Calculated properties

Within derived from G0W0@HSE06, Pb4S3Se [R-3m] is found to have a G0W0 correction to the HSE06 band gap of 0.26 eV. half-Heusler yttrium platinum antimonide was studied in DFT-HSE06, where its computed minimum direct energy gap equals 0.79 eV. Measurements on YPtSb (F-43m) find a band gap of 0.16 eV (high-temperature resistivity).